Computed values

DFT (PBEsol) run on Pb2SnSiO6 [R-3] finished: effective mass of electrons = 0.34 m_0
SevenNet-l3i5 (machine-learned potential) run on LaSO [Cmce, No. 64], (110) slab, 13.4 Å slab finished: γ_surf = 0.80 J m⁻²
DFT (PBEsol) run on beta-Ga2O3 [C2/m], (110) surface, 9.0 Å film (remark: doubtful: the cells may differ in a second way, such as a distortion that only some of them made, so their differences needn't come from the stated change) finished: valence band maximum below the vacuum level = 6.92 eV
DFT-LDA run on Si3GeSn2 [Imm2], (100) surface, 4.1 Å film, hydrogen-capped (remark: doubtful: it includes the strain energy of another functional's geometry) finished: γ (relative to bulk and molecular H₂) = 0.213 J m⁻²
PBE+D3(BJ) run on Hf₂ZrTiN₄Br₄ [Fmm2, No. 42] finished: bulk elastic modulus = 42 GPa
HSE06@PBE run on Li₂GeO₃ [Cmc2₁, No. 36], (100) slab, 4.8 Å slab finished: calculated smallest valence-to-conduction band gap at the same k-point = 5.477 eV; vs lab value: bulk Li2GeO3 (Cmc21): optical gap 6.0 eV
DFT (PBE) run on Ge₃Si₂C [P3m1, No. 156], neutral C vacancy defect (Vac(C)), periodic cell with 24 atoms finished: mean density of states in a window of roughly ±0.4 eV centred on E_F = 0.188 states/eV per atom
DFT (PBEsol) run on CaCuAlSb2 [P3m1] finished: cell volume per atom = 25.4 Å³ per atom
r2SCAN meta-GGA run on Ge₃Si [Cm, No. 8], Sb-on-Ge substitution (Sb(Ge)) (site 2 of 6), 1 of 24 replaced finished: calculated E_LUMO − E_HOMO = 0.000 eV
DFT (PBEsol) run on MgLuIn₃Ga₃ [P-4m2, No. 115], neutral Mg-on-Ga antisite defect (Mg(Ga)) (next to 2 Ga, 6 In, 2 Lu and 2 Mg), periodic cell with 32 atoms finished: mean outward NN displacement Δr around the defect = 0.020 Å, largest displacement of a host atom = 0.154 Å
DFT (PBEsol) run on cubic Mg₂Sn, (111) slab, 3.9 Å slab finished: electron affinity (EA) = 3.33 eV
DFT (PBEsol) run on Mg₂Cl₃Br [P-6m2, No. 187] finished: elastic constant C33 = 135.2 GPa, elastic constant C44 = 13.82 GPa, Poisson's ratio from the Hill-averaged bulk and shear moduli = 0.382
r2SCAN+D3(BJ) run on Na₄Li₂ZnGa₂ [Cm, No. 8] finished: calculated E_g = 0.00 eV
optB86b-vdW run on Ti₆Ir₇Al₁₆ [Fm-3m, No. 225], Zr-on-Ti substitution (Zr(Ti)), 1 of 6 replaced (remark: doubtful: it includes the strain energy of another functional's geometry) finished: energy of substitution = -0.52 eV
r2SCAN+D3(BJ)-ATM run on Sr3BPO3 [P63/mmc], S substituting for P, 12.5% S finished: calculated widest band gap in the vicinity of the Fermi level = 2.399 eV, calculated E_LUMO − E_HOMO = 0.000 eV
DFT (PBEsol) run on Ta₅VN₆ [P-6, No. 174] finished: calculated E_g = 0.00 eV
PBE+D3(BJ) run on InAlN₂ [P3m1, No. 156], (11-20) slab, 9.9 Å slab finished: electron affinity (EA) = 4.23 eV
SCAN run on Al₂Se₃ [Cc, No. 9], (010) slab, 10.0 Å slab finished: electron affinity (EA) = 3.95 eV
PET-MAD-S 1.6 (machine-learned potential) run on TiWN [P3m1, No. 156] finished: cell volume per atom = 12.0 Å³ per atom
r2SCAN meta-GGA run on RhCuAl₄ [I422, No. 97] finished: mean density of states in a window of roughly ±0.4 eV centred on E_F = 0.384 states/eV per atom
DFT (PBEsol) run on Y₃ErNi₄Sb₄ [P-43m, No. 215] finished: cell volume per atom = 20.5 Å³ per atom
PBE0@PBE run on 2H-WTe₂, 2D slab, layer count 2 finished: electron affinity (EA) = 3.09 eV
GFN1-xTB (tight binding) run on luzonite-type AlGa₃As₄ finished: cell volume per atom = 23.4 Å³ per atom
PET-OMat-S (machine-learned potential) run on NbWS₃Te [Pmm2, No. 25] (remark: doubtful: it includes the strain energy of another functional's geometry) finished: formation energy from the elements = -0.74 eV/atom
BLYP run on MoPt, slab cut parallel to the (100) plane, thickness ≈ 11 Å, indexed as {0001} in the underlying hexagonal cell, Re substituted for the outermost Mo finished: mean density of states in a window of roughly ±0.2 eV centred on E_F = 0.895 states/eV per atom
PBE+D3(BJ) run on SnPtS₂Se₂ [Pm, No. 6], 2D slab, layer count 3 (remark: doubtful) finished: valence band maximum below the vacuum level = 5.94 eV
DFT (PBEsol) run on Mg₂OsH₆ [Fm-3m, No. 225], (111) slab, 3.8 Å slab finished: γ_surf = 0.51 J m⁻²
DFT (PBEsol) run on ZrNbN2 [Pmma], O substituting for N (next to 2 Nb and 4 Zr), 6.25% O finished: a-axis lattice constant = 5.492 Å, unit-cell edge length b = 3.050 Å, c-axis lattice parameter = 5.292 Å, ⟨d⟩ from the doped site to its 6 NNs = 2.270 Å, per-atom volume change ΔV/V_0 = 0.092 %
DFT-LDA run on Mo₃SnTe₈ [Pm, No. 6], 2D slab, 1-layer (remark: doubtful: it includes the strain energy of another functional's geometry) finished: formation energy from the elements = -0.05 eV/atom
DFT-LDA run on MoReSe₄ [Pmma, No. 51] finished: mean density of states in a window of roughly ±0.4 eV centred on E_F = 0.380 states/eV per atom
DFT (PBE) run on Fe₃Co₂Ni [P-3m1, No. 164] finished: net magnetic moment μ = 2.09 Bohr magnetons per atom
r2SCAN meta-GGA run on Hf₂Te₃S₃, I-on-Te substitution (I(Te)) (site 3 of 3) in a sheet, biaxially strained in plane by +1%, doped at 1 in 12 finished: WF = 4.88 eV